Simulation summary

In the lab, LiBaF3 (Pm-3m) shows a band gap of 9.8 eV. LiBaF3 in Pm-3m was studied in AM05, where its calculated smallest valence-to-conduction band gap at the same k-point equals 6.642 eV.
Within GGA-PBE, trigonal ZnSiN2 in P3m1 is found to have a mean atomic volume of 10.8 Å³/atom.
Within HSE06@PBE, Ge2As2Te5 in P-3m1 is found to have a calculated smallest valence-to-conduction band gap at the same k-point of 0.619 eV.
monoclinic calcium lanthanum zirconium oxide (CaLa2ZrO6) in P2_1/c was studied in GGA-PBE (remark: doubtful), where its harmonic average of the effective mass of holes over crystal directions equals 2.770 m0.
Within r²SCAN, orthorhombic intermetallic Li3Mg3Ag2 in Amm2 is found to have a density of states within about 0.2 eV of the Fermi energy of 0.327 states/eV per atom.
In the lab, HgS (P3121) shows a formation enthalpy of -58.2 kJ/mol, or -0.302 eV/atom (298 K, red form). Within rev-vdW-DF2, rock-salt HgS (started as rocksalt) is found to have a ΔHf of -0.09 eV per atom.
tetragonal indium gallium arsenide (In2GaAs3) in I-4m2 (-2.4% biaxial strain in the (001) plane, other dimensions held) was studied in PET-OMat-S (machine-learned potential), where its frequency of the lowest Γ-point optical mode (negative values denote imaginary frequencies) equals 44.45 cm-1.
Experiment gives Cs2Se3 (Cmc21) a = 8.015, b = 11.406, c = 8.282 Å (diffraction, on the paper's own axes). Within GGA-PBEsol, orthorhombic cesium selenide (Cs2Se3) in Cmc2_1 is found to have a crystal density of 4.639 g/cc, an average distance from each atom to its closest neighbor of 2.851 Å, a lattice parameter a of 7.741 Å, a lattice parameter b of 11.57 Å, a cell length c of 8.039 Å and an average Cs-site bond length (first coordination sphere) of 3.709 Å.